Computed values

Sr2YTaO6 (Fm-3m) by r2SCANh → magnetic moment per atom 0.00 Bohr magnetons per atom
AgNiF4 (P21/c) by r2SCAN+U → magnetic moment per atom 0.00 Bohr magnetons per atom
CsGaO2 (Fd-3m) by HSE06 hybrid DFT → E_form -1.80 eV atom⁻¹
NiSnF6 (R-3) by r2SCAN meta-GGA → magnetic moment per atom 0.00 Bohr magnetons per atom
Eu2HfO4 (I4/mmm) by r2SCAN+rVV10 → largest atomic magnetic moment 6.64 μB, J_s 1.57 T, energy by which FM order is favored over the best competing order 3 meV per magnetic atom
Cs4P2O7 (Cm) by r2SCAN meta-GGA → computed E_g (direct) 4.43 eV
Er2MgTe4 (Fd-3m) by DFT (PBE) (remark: 4f moments left out) → magnetic moment per atom 0.00 Bohr magnetons per atom
LiGdSiS4 (I222) by r2SCAN meta-GGA → computed bandgap 1.93 eV
La2CuFeO6 (P21/c), element: Cu by PBEsol+U+V (U and V by linear response) → PBEsol+U+V band gap 0.62 eV
AlTiTaO6 (P2) by r2SCAN meta-GGA → computed bandgap 2.81 eV
NaAl(CO3)2 (R32) by HSE06 hybrid DFT → E_form -1.93 eV atom⁻¹
K2O2 (Cmce) by HSE06 hybrid DFT → volume 19.1 Å³ per atom; vs measured: volume 19.10 Å³/atom (diffraction)
Ga2CrS2Cl2 (Cm), bands: r2scan, kelvin: 600 by r2SCAN+DMFT on the frontier bands at 600 K, paramagnetic → PM-phase bandgap E_g with the frontier bands treated in DMFT 5.4 eV, long-lived local moment along one axis from paramagnetic DMFT on the frontier bands 4 μB
CaMgZnBi2 (P3m1) by r2SCAN meta-GGA → magnetic moment per atom 0.00 Bohr magnetons per atom
BaRuSn4 (I4/mcm) by r2SCAN meta-GGA → E_form -0.33 eV atom⁻¹
Mn2Hf3O8 (C2/m) by DFT (PBE) → largest atomic magnetic moment 3.87 μB, J_s 0.00 T
CdAl2GeN4 (I-4) by r2SCANh → E_form -0.79 eV atom⁻¹
Cs2UO4 (I4/mmm) by r2SCAN meta-GGA → density 6.49 g/cm³, formation energy with respect to competing phases -107 meV per atom, cohesive energy (E_coh) 5.44 eV atom⁻¹; vs measured: density 6.59 g/cm³ (ceramic, 298 K, theoretical density from X-ray lattice parameters, spark plasma sintered sample, powder XRD)
Rb2CdBr2F2 (I4/mmm) by r2SCAN+rVV10 → density 4.62 g/cm³, formation energy with respect to competing phases -9 meV per atom, cohesive energy (E_coh) 3.34 eV atom⁻¹
Lu2CoMoO6 (P21/m) by r2SCAN+U → volume 11.5 Å³ per atom
Na2SrCdSb2 (Pmc21) by r2SCAN meta-GGA → computed bandgap 0.64 eV
BaCdSiS4 (I-4) by r2SCAN meta-GGA → E_form -1.33 eV atom⁻¹
AlOBr (Pca21) by HSE06+D3 → computed bandgap 4.46 eV
Ti3AlN (Pm-3m) by r2SCAN meta-GGA → computed bandgap 0.00 eV